DFT results

At the r2SCAN level, TeSeO4 (P4_2/m, #84) shows a volume of 15.8 Å³/atom. When TeSeO4 (P1) is measured, the volume is 15.14 Å³/atom (diffraction).